[r²SCAN] B2 TmMg (210): γ_surf = 1.16 J/m2
[r²SCAN] NdNiSn (Pnma): mean atomic volume = 21.7 Å³ per atom [lab value: volume 21.29 Å³/atom (diffraction)]
[r2SCAN] beryllium-doped c-BN with a doping level of 10^18.5/cm³, grown in a hydrogen ambient at 10^0 bar (T_growth = 1600 °C, anion share = 1) (remark: hydrogen from H2 or its compound with the anion, whichever gives it the lower chemical potential): log₁₀ of the valence-band hole concentration in cm⁻³ = 17.82, log10 of the solid solubility limit in atoms/cm³ = 19.64, chemical potential excess over saturation = -0.835 eV
[r²SCAN] Ti2Sb (I4/mmm): magnetization M = 0.00 Bohr magnetons per atom
[HSE06] F/H co-terminated diamond (111) (66.7% F, 33.3% H, ε = +1%): IE = 7.30 eV, χ = 2.05 eV
[r²SCAN] EuNiGe2 (Cmcm): magnetization M = 0.00 Bohr magnetons per atom
[PBEsol] Lu3InSe6 (R-3): magnetization M = 0.00 Bohr magnetons per atom
[r²SCAN] BaNi12B6 (R-3m), (01-12) surface, no spin: γ_surf = 2.03 J/m2